Formula; Symmetry; Case; experiment; Theory; Remark; Calculated smallest direct gap [eV]
GaAlO3; R-3, no. 148; (10-10) biaxial strain, ε = -2.4%; GaAlO3 (alloy, R-3c): band gap 6.45 eV (film, XPS energy-loss onset); DFT-PBE; -; 4.064
BaFBr; P4/nmm, no. 129; using the BaFCl cell parameters; unstrained BaFBr (P4/nmm): band gap 8.3 eV (excitation spectrum threshold); DFT (LDA); -; 4.487
SiGe7; Cm; at 4 GPa; -; DFT-r2SCAN; -; 0.332
Pb2SSe; -; atomically thin sheet, using the Sn2SSe cell parameters; -; HSE06@PBE; doubtful: the k-points may have missed a band edge, or a crossing of bands; 1.232
Sn4S5Se3; R3m; +1.6% biaxial strain in the (0001) plane; unstrained SnS1.25Se0.75 (alloy, P-3m1): optical gap 1.71 eV (300 K, piezoreflectance); HSE06@PBE; -; 1.387
SnGeSi14; P-42m, no. 111; under biaxial strain of +1.6% in the (001) plane, other dimensions fixed; -; HSE06@PBE; -; 0.858
B1 RbCl; -; -; band gap 8.2 eV (rocksalt, 80 K, direct, Γ15(3/2)-Γ1 interband threshold, optical absorption); rSCAN; -; 5.389
Ga2AlAs3; I-4m2, no. 119; (001) biaxial strain, ε = +1%; -; GW (G0W0@PBE); -; 1.237
In2GaAlN4; Pc, no. 7; -; -; DFT (LDA); -; 0.964
Ti2N2FBr; -; atomically thin sheet; -; DFT-HSE06; -; 1.627
rutile TiO2; P42/mnm; -; smallest direct gap 3.2 eV (rutile); DFT-r2SCAN; -; 2.188
Mg4SnSiO8; F-43m, no. 216; -; -; WC; -; 3.213
MgZnO2; P3m1, no. 156; -; MgZnO2 (alloy, P63mc): band gap 4.5 eV (film); PBE+D3; -; 1.614
In2O3; R-3c; at 15 GPa; In2O3 (Ia-3) at ambient pressure: band gap 2.6 eV; GLLB-SC; -; 3.540
SrCd2As2; P-3m1; +2.4% biaxial strain in the (0001) plane; -; GW (G0W0@PBE); -; 0.517
GeSi7; Pm, no. 6; -; -; WC; -; 0.348
Cd2MgSeTe2; P3m1, no. 156; under biaxial strain of +2% in the (0001) plane, other dimensions fixed; -; PBE0@PBE; -; 1.808
cubic BaTiO3; Pm-3m, no. 221; [001], [110] shear strain component = +3.6%; unstrained BaTiO3 (Pm-3m): band gap 3.41 eV (thermal gap from high-temperature equilibrium conductivity (above 600 C), conductivity minimum vs PO2); MS2; -; 2.086
Si4Ge3Sn; Pm, no. 6; (100) biaxial strain, ε = -0.75%; -; HSEsol; -; 0.454
Sc2InAlN4; P3m1, no. 156; -; -; DFT (LDA); -; 1.964
α-Ge; -; -; -; DFT-r2SCAN; -; 0.371
h-BN; -; [1-100], [11-20] shear strain component = +5.4%; BN (hexagonal (layered), P63/mmc): smallest direct gap 6.42 eV (film, 300 K, photocurrent excitation spectroscopy); HSE06@PBE; -; 4.805
Li2HfWO6; R3; -; -; DFT-PBEsol; -; 3.141
Sn2MgO3; P4/nmm, no. 129; (001) biaxial strain, ε = -2.25%; -; LAK; -; 1.540
SiGe3O8; Immm, no. 71; (001) biaxial strain, ε = -2%; -; PBEsol+D3; -; 2.433
Li2TaNbO6; R3, no. 146; -; -; GW (G0W0@PBEsol); -; 5.154
WMoO6; -; atomically thin sheet, in-plane uniaxial ε = +2%, ⊥ shortest lattice translation; -; HSE06@PBE; -; 4.294
InNbC2; P6_3mc, no. 186; (0001) biaxial strain, ε = -1.5%; -; HSE06@PBE; -; 2.287
Hg3Zn5S8; P3m1; +3% biaxial strain in the (0001) plane; -; HSE06@PBE; -; 1.438
KF; Fm-3m; -; band gap 10.8 eV (rock salt, mostly low-temperature values); DFT-r2SCAN; -; 6.910
AgAlSeS; I2_12_12_1, no. 24; (001) biaxial strain, ε = -3%; -; PBEsol+D3; -; 1.796
LiBaLaHf3O9; P3m1, no. 156; -; -; HSE06@PBE; -; 5.940